formula; space group; case; method; remark; result; expt.
AlInGa₆P₄As₄; P1; -; PET-MAD-S 1.6+D3(BJ) (machine-learned potential); -; E_f -0.5 eV atom⁻¹; -
CoNiCu2; P4mm; Au substituting for Cu (next to 8 Cu and 4 Ni), under -3.6% of biaxial strain in the (001) plane, 1 in 18; PBEsol; -; "DOS near EF (about ±0.4 eV) 0.795 states/eV per atom; DOS spin polarization near EF -47.49 %; total magnetic moment per cell 17.97 Bohr magnetons; maximum local spin moment 1.521 Bohr magnetons"; -
ordered FeS₀.₅Te₀.₅; -; 2D slab; PBEsol; doubtful; vacuum work function 4.9 eV; -
HfZrTi₂O₈; P422; -; PBEsol; -; volume per atom 10 A^3/atom; -
Re₂Ni₄GaAl (100) surface; C2/m; 3.5-Å-thick slab; r2SCAN; -; vacuum work function 4.7 eV; -
In₂GaAlP₂As₂; Pm; -; PBE+D3; -; computed electronic band gap 0.5 eV; -
ordered InP₀.₇₅As₀.₂₅; Pm; Ge_P center (site 3 of 3), 1 out of 12; PBE; -; "a 7.005 Å; unit cell dimension b 4.230 Å; cell parameter along the c axis 7.384 Å; doped-site bond distance d_avg, averaged over the 4 nearest neighbours 2.624 Å; relative change in mean atomic volume 0.794 %"; -
CuAu-type LiBi (110) surface; -; 14.2-Å-thick slab; PET-OMAD-S (machine-learned potential); -; E_surf 0.5 J/m²; -
TaNb₃C₂N₂; Pm; -; SevenNet-0 (machine-learned potential); -; E_f -0.6 eV atom⁻¹; -
Sn₂PtS₄Se₂; P3̄m1; Br_S center (next to 3 Sn), 1 out of 16; rev-vdW-DF2; -; "a 3.715 Å; cell parameter along the c axis 17.19 Å; doped-site bond distance d_avg, averaged over the 3 nearest neighbours 2.884 Å; relative change in mean atomic volume 2.346 %"; -
Na3LiCl4; Pm-3m; -; LDA; -; compression modulus 34 GPa; -
sphalerite-type cadmium(II) selenide (110) surface; -; 11.0-Å-thick slab; MS2; doubtful: it includes the strain energy of another functional's geometry; E_surf 0.3 J/m²; -
wurtzite zinc monoxide; -; -; HSE06@PBE; -; "computed max. energy gap near EF 2.475 eV; computed E_gap (HOMO-LUMO) 2.475 eV"; band gap 3.37 eV (300 K)
HfTaC2; R-3m; N substituting for C, 25% N; LDA; -; "a 3.161 Å; cell parameter along the c axis 15.53 Å; doped-site bond distance d_avg, averaged over the 6 nearest neighbours 2.243 Å; relative change in mean atomic volume -1.330 %"; -
CsCl-type LiHg; Pm-3m; neutral Hg vacancy, 32-atom cell, Li-rich; r2SCAN; -; formation energy 0.1 eV; -
SnPbGe₂Si₁₆; Pm; -; PBE; -; "volumetric mass density 3.435 g cm⁻³; avg. NN distance rNN 2.395 Å; a 6.870 Å; unit cell dimension b 3.970 Å; cell parameter along the c axis 16.47 Å; conventional-cell β 97.95 °"; -
NaLiN₂O₆; R3̄; -; PBEsol; -; effective mass of electrons 3.01 m_0; -
Ca₂InN; Cmcm; -; PET-OMAD-S (machine-learned potential); -; volume per atom 21 A^3/atom; volume 22.16 Å³/atom (diffraction)
cotunnite-type calcium dihydride; Pnma; -; r2SCAN; -; "computed max. energy gap near EF 3.533 eV; computed E_gap (HOMO-LUMO) 3.533 eV"; -
ZrSnS₄; P3m1; Ga_Sn center, 1 out of 4; r2SCAN+D3(BJ); -; substitution energy E_sub 1.0 eV; -
ordered CdSe₀.₅Te₀.₅; P3m1; -; PBE; -; E_f -0.5 eV atom⁻¹; -
anatase-type zirconium(IV) oxide (110) surface; -; 4.3-Å-thick slab; PBE; -; E_vac − E_CBM 2.6 eV; ZrO2 (phase not stated): electron affinity 2.07 eV
WMoTe4; Pmn21; sheet, 1 layer; r2SCAN+D3(BJ); -; cleavage energy 0.4 J/m²; -
ordered Hf₀.₅Zr₀.₅N (010) surface; C2/m; 6.4-Å-thick slab; PBE; -; vacuum work function 3.8 eV; -
platinous sulfide (101) surface; P4₂/mmc; 9.2-Å-thick slab; PBE0@PBE; -; computed lowest direct band-gap energy E_dir 2.079 eV; bulk PtS (P42/mmc): band gap 0.64 eV (thermal gap)
NbMo (010) surface; Cmmm; 4.5-Å-thick slab; LDA; -; vacuum work function 4.8 eV; -
CoTaNbO₆; Cm; -; MACE-MPA-0 (machine-learned potential); doubtful: the cell and its end members may not have kept one structure; energy of mixing ΔE_mix (reference states: CoTa₂O₆ and CoNb₂O₆, both in space group C2/m) -1.855 meV atom⁻¹; -
InGa2N3; I-4m2; C substituting for N (next to 4 Ga), under +2% of biaxial strain in the (001) plane (on the ordered crystal's own axes), 6.67% C; RPBE; doubtful: the moment doesn't fit the electron count, so bands are partly filled on this k-mesh; "computed max. energy gap near EF 0.602 eV; computed E_gap (HOMO-LUMO) 0.000 eV"; -
TaNbW₂S₈; -; 2D slab; PBE; -; vacuum work function 5.9 eV; -
MoPt; -; (100)-oriented slab, t_film ≈ 9 Å, surface ∥ parent {0001}_hex, Ni replacing the outermost Mo; PBE; -; "avg. NN distance rNN 2.606 Å; thickness t measured between outermost atomic centres 6.562 Å; first-neighbor distance from a substitutional site to the film's host atoms 2.528 Å"; -
Ga3PAs2; Imm2; (100) surface, 6.0 Å film; PBE0@PBE; -; ionisation energy 5.9 eV; -
PtNiGe₂ (010) surface; Pmc2₁; 12.1-Å-thick slab; PBE; -; "avg. NN distance rNN 2.420 Å; film thickness (nucleus to nucleus) 10.69 Å; shortest interatomic distance 2.393 Å"; -